Ir1 Ni1 Si2 (#25), +1% (001) biaxial strain
functional: PBEsol
a-axis length: 2.935 Å
unit-cell parameter b: 3.505 Å
unit-cell edge length c: 4.896 Å
theoretical density: 10.12 g/cc
⟨dNN⟩: 2.359 Å
min. Ni–1NN distance: 2.297 Å

β-Si3N4, -1% (0001) biaxial strain
functional: PBE
mean atomic volume: 10.5 Å3/atom
lab value: unstrained Si3N4 (P63/m): volume = 10.39 Å³/atom (150 K, diffraction)

Bi1 Fe1 O3 (#161), -1% (10-10) biaxial strain
functional: PBEsol
density of states N(E) averaged over approximately EF ± 0.2 eV: 0.646 states/eV per atom
spin polarization near the Fermi level: -65.88 %
highest spin magnetic moment among all atomic sites: 2.340 μ_B
lab value: unstrained Bi1 Fe1 O3 (R3c): ordered moment = 3.75 μB (for Fe)

As4 Br3 P3, sheet, +1.2% uniaxial strain along the shortest lattice vector
functional: HSE06@PBE
remark: doubtful
electron affinity (EA): 4.35 eV

orthorhombic SiSe2, +0.75% (001) biaxial strain
functional: PBEsol+D3
remark: doubtful: it relaxed to a cell whose proportions differ from the given one's by over 8%; without LO-TO splitting
highest phonon wavenumber at q = 0 (without LO–TO splitting): 508 cm⁻¹
lab value: unstrained SiSe2 (bulk chain structure of edge-sharing tetrahedra, Ibam): highest zone-centre phonon = 515 cm⁻¹ (Raman)

H1 Na2 O4 P1 (#4), uniaxial strain ∥ [010]: +0.5%
functional: PBEsol
E(ε) − E(0): 0.041 meV/atom
uniaxial stress (+ tensile, − compressive): 0.315 GPa

Al5 In1 N5 Sb1 (#156), under biaxial strain of +2% in the (0001) plane, other dimensions fixed
functional: PBE+D3(BJ)
density of states N(E) averaged over approximately EF ± 0.4 eV: 0.137 states/eV per atom

ordered GaP0.375As0.25Sb0.375 (#156)
functional: PET-MAD-S 1.6 (machine-learned potential)
remark: without LO-TO splitting
highest phonon wavenumber at q = 0 (without LO–TO splitting): 361 cm⁻¹

Au1 In1 (#221)
functional: MACE-MPA-0 (machine-learned potential)
elastic stiffness c11: 70.49 GPa
elastic stiffness c12: 63.05 GPa
elastic stiffness c44: -3.02 GPa

Ti3Si3N8 (P-6)
functional: PBEsol
calculated band gap: 1.84 eV

B2 NiMn (Pm-3m)
functional: revPBE
density of states N(E) averaged over approximately EF ± 0.2 eV: 0.720 states/eV per atom
average Fermi velocity: 3.595 10⁵ m/s
spin polarization near the Fermi level: -61.68 %
highest spin magnetic moment among all atomic sites: 3.575 μ_B

ordered Na0.5Li0.5BiSe2 (#99)
functional: mBJ
CBM effective mass: 0.13 m_0

Cs2 Pt3 S2 Se2 (#42), uniaxial strain ∥ [100]: +3%
functional: LAK
directionally averaged hole effective mass (harmonic mean): 1.036 m_0

2H-PbI2, -1.5% (0001) biaxial strain
functional: PBE+D3(BJ)
frequency of the lowest Γ-point optical mode (negative values denote imaginary frequencies): 63.96 cm⁻¹
mean electronic dielectric constant ε∞: 6.332
long-wavelength index of refraction (isotropic average): 2.516
lab value: unstrained PbI2 (P-3m1): electronic permittivity = 5.9 (along c, infrared reflectivity), refractive index = 2.7

Au1 Ni2 Sn1 (#63)
functional: PBEsol
first-shell Sn bond distance (max.): 3.046 Å

Cd1 Cl6 Pb2 (#139)
functional: r2SCAN
mean atomic volume: 27.0 Å3/atom

O1 Zr3 (#182), uniaxial strain ∥ [11-20]: -1%
functional: PBE
mean atomic volume: 18.0 Å3/atom
lab value: unstrained O1 Zr3 (R-3c): volume = 17.83 Å³/atom (diffraction)

As3 B1 Ga2 (#156), under biaxial strain of +2% in the (0001) plane, other dimensions fixed
functional: PBE
E(ε) − E(0): 8.395 meV/atom
mean in-plane stress σ∥ (positive = tensile): 3.206 GPa

Se1 Si1 Zr1 (#129)
functional: PET-MAD-S 1.6+D3(BJ) (machine-learned potential)
elastic stiffness c44: 87.92 GPa
Poisson's ratio (Hill): 0.213
polycrystalline longitudinal sound velocity: 5.502 km s⁻¹
speed of sound (shear waves, polycrystal): 3.323 km s⁻¹
θD from the mean sound velocity: 414.6 K

Zr8CoPd2Cd (P4/mmm)
functional: PBE
net magnetization: 0.06 μB per atom

As2 Co2 H2 O10 Pb1 (#12)
functional: LDA
remark: doubtful: the gap is so narrow that the bands may be crossed or inverted
calculated band gap: 0.09 eV

Sn2CGe (P3m1), at 8 GPa
functional: PET-OMAD-S (machine-learned potential)
mean atomic volume: 19.1 Å3/atom

ordered Zr0.5Ti0.5SSe (#156), -3% (0001) biaxial strain
functional: PBE+D3(BJ)
remark: without LO-TO splitting
highest phonon wavenumber at q = 0 (without LO–TO splitting): 367 cm⁻¹

Al1 Lu1 O7 Zr2 (#74)
functional: PBEsol
theoretical density: 6.316 g/cc
⟨dNN⟩: 2.061 Å
a-axis length: 7.044 Å
unit-cell parameter b: 7.273 Å
unit-cell edge length c: 10.19 Å
mean Al-site bond distance (CN = 8): 2.269 Å

Bi1 Li6 Sb1 (#166)
functional: PBE
calculated band gap: 0.51 eV

As2 S2 Te1 (#109)
functional: r2SCAN+D3(BJ)
mean atomic volume: 27.6 Å3/atom

Al2 O6 Si1 Zn1 (#164)
functional: HSE06@PBE
calculated band gap: 2.59 eV

Si2 Th1 (#225)
functional: r2SCAN+SOC
density of states N(E) averaged over approximately EF ± 0.2 eV: 0.689 states/eV per atom
ΔE relative to I41/amd: 850.9 meV/atom

Ag1 Cu1 Li4 P2 (#160)
functional: PBEsol
remark: doubtful: it includes the strain energy of another functional's geometry
enthalpy of formation: -0.48 eV atom⁻¹

ordered W0.5Mo0.5 (#65), +3% (010) biaxial strain
functional: LDA
frequency of the lowest Γ-point optical mode (negative values denote imaginary frequencies): 114.1 cm⁻¹

Ba2CaTi3O9 (P4/mmm)
functional: PBEsol
enthalpy of formation: -3.21 eV atom⁻¹

Ga2 In1 O6 Sc1 (#8), +1% (001) biaxial strain
functional: PBE
mean atomic volume: 12.6 Å3/atom